r²SCAN+rVV10 gives Mn$_{\mathrm{Rh}}$ in ZnPtRhTi (space group I$\bar{4}$m2, #119) (Mn doping level: 20%) a N(E) within ~0.4 eV of E$_F$ of 0.406 states/eV per atom, a spin polarization ratio near the Fermi energy of -10.38 %, a total spin moment per cell of 3.109 Bohr magnetons and a highest spin magnetic moment among all atomic sites of 3.762 Bohr magnetons. HSE predicts that Hf substituting for Zr in ScZrCoZn (space group F-43m) (12.5% Hf) has a N(E) within ~0.4 eV of E$_F$ of 0.463 states/eV per atom, a spin polarization ratio near the Fermi energy of 12.36 %, a total spin moment per cell of 5.578 Bohr magnetons and a highest spin magnetic moment among all atomic sites of 1.870 Bohr magnetons. GGA-PBEsol gives Ti substituting for Sn in CaLa2SnN (space group P2/m) (1 in 6) a N(E) within ~0.4 eV of E$_F$ of 0.557 states/eV per atom, a spin polarization ratio near the Fermi energy of -2.72 %, a total spin moment per cell of 5.005 Bohr magnetons and a highest spin magnetic moment among all atomic sites of 2.416 Bohr magnetons. HSE12 predicts that a neutral S interstitial in In6Se3S2 (space group C2/m) (33-atom cell) has a N(E) within ~0.4 eV of E$_F$ of 0.200 states/eV per atom. r²SCAN predicts that Ta$_{\mathrm{Ir}}$ in Al$_3$Ir (space group P6$_3$/mmc, #194) (Ta doping level: 25%) has a N(E) within ~0.4 eV of E$_F$ of 0.248 states/eV per atom. r²SCAN gives neutral v$_{\mathrm{N}}$ (site 1 of 5) in Al$_2$Ga$_6$N$_5$As$_3$ (space group P1, #1) (supercell of 32 atoms) a N(E) within ~0.4 eV of E$_F$ of 0.106 states/eV per atom. GGA-PBEsol predicts that Sn$_{\mathrm{Zr}}$ (next to 2 N and 2 O) in Zr$_8$N$_3$O$_2$ (space group C2/m, #12) (substitution level 1/16) has a N(E) within ~0.4 eV of E$_F$ of 0.475 states/eV per atom. rVV10 gives neutral v$_{\mathrm{Hf}}$ (next to 5 Bi, 3 Hf and 1 Ti) in ordered Hf$_{0.75}$Ti$_{0.25}$Bi (space group Pmmn, #59) (supercell of 32 atoms) a N(E) within ~0.4 eV of E$_F$ of 0.915 states/eV per atom. SG4 predicts that neutral v$_{\mathrm{Te}}$ in In$_3$Y$_{10}$Te$_3$ (space group P$\bar{6}$2m, #189) (supercell of 32 atoms) has a N(E) within ~0.4 eV of E$_F$ of 0.924 states/eV per atom. GGA-PBEsol gives CoFeMnSi (space group F$\bar{4}$3m, #216) a N(E) within ~0.4 eV of E$_F$ of 0.650 states/eV per atom, a spin polarization ratio near the Fermi energy of 83.30 %, a highest spin magnetic moment among all atomic sites of 2.576 Bohr magnetons, a magnetocrystalline anisotropy energy (positive for an easy axis) of 0.000 meV/atom, a magneto-crystalline anisotropy energy (MAE) per volume (positive values favour an easy axis) of 0.000 MJ/m³ and an atomic orbital magnetic moment (most magnetic element) of 0.013 Bohr magnetons. Measurements on it find an ordered moment of 2.22 μB (polycrystal, for Mn, 295 K, XMCD sum rules). DFT-LDA gives a neutral Pd vacancy (site 2 of 3) in Pd3NiGe4 (space group Pm) (32-atom cell) a N(E) within ~0.4 eV of E$_F$ of 0.317 states/eV per atom. r²SCAN gives Be$_{\mathrm{Pt}}$ in In$_2$Pt$_3$ (space group P6$_3$/mmc, #194) (substitution level 1/24) a N(E) within ~0.4 eV of E$_F$ of 0.235 states/eV per atom. HSE predicts that neutral v$_{\mathrm{Te}}$ (site 2 of 3) in AlBa$_2$Te$_4$ (space group P2$_1$/m, #11) (supercell of 28 atoms) (remark: doubtful: the cells may differ in a second way, such as a distortion that only some of them made, so their differences needn't come from the stated change) has a N(E) within ~0.4 eV of E$_F$ of 0.008 states/eV per atom. GGA-PBEsol gives Al$_3$Cu$_2$Sr (space group P6/mmm, #191) (remark: doubtful) a N(E) within ~0.4 eV of E$_F$ of 0.335 states/eV per atom. rev-vdW-DF2 gives Sn$_3$ZnAg$_4$Sr$_2$ (space group C222, #21) a N(E) within ~0.4 eV of E$_F$ of 0.444 states/eV per atom. r²SCAN+rVV10 predicts that Zr substituting for Ta in TiTaNbRu3 (space group P4mm) (1 in 4) has a N(E) within ~0.4 eV of E$_F$ of 0.729 states/eV per atom. r²SCAN gives neutral v$_{\mathrm{Y}}$ (next to 1 Cu and 6 Pd) in CuPd$_3$Y$_4$ (space group Pmm2, #25) (supercell of 32 atoms) a N(E) within ~0.4 eV of E$_F$ of 0.652 states/eV per atom. DFT-LDA predicts that Al$_2$InTi$_3$ (space group P4/mmm, #123) has a N(E) within ~0.4 eV of E$_F$ of 0.865 states/eV per atom. r²SCAN+SOC gives Al substituting for Pt in MgHfPtZn (space group F-43m) (12.5% Al) a N(E) within ~0.4 eV of E$_F$ of 0.329 states/eV per atom. HSE predicts that Zn$_{\mathrm{Al}}$ in L21 AlNi$_2$V (substitution level 1/8) has a N(E) within ~0.4 eV of E$_F$ of 0.546 states/eV per atom. GGA-PBEsol predicts that TaMoRuCo2Rh3 (space group Pm) has a N(E) within ~0.4 eV of E$_F$ of 0.815 states/eV per atom and a mixing enthalpy with respect to Amm2 TaMoRuCo$_5$ and Amm2 TaMoRuRh$_5$ of 31.26 meV/atom. r²SCAN+D3(BJ) gives neutral v$_{\mathrm{O}}$ (next to 1 Ta and 1 Ti) in Ti$_3$TaSr$_4$O$_{12}$ (space group Im$\bar{3}$m, #229) (supercell of 40 atoms) a N(E) within ~0.4 eV of E$_F$ of 0.215 states/eV per atom. optB88-vdW gives a neutral Ag-on-Au antisite in Pd6AuAg (space group P4/mmm) (32-atom cell) a N(E) within ~0.4 eV of E$_F$ of 1.127 states/eV per atom. r²SCAN+SOC predicts that Zn$_{\mathrm{Ga}}$ in GaRh$_2$Sc$_4$ (space group R$\bar{3}$m, #166) (substitution level 1/4) has a N(E) within ~0.4 eV of E$_F$ of 0.588 states/eV per atom.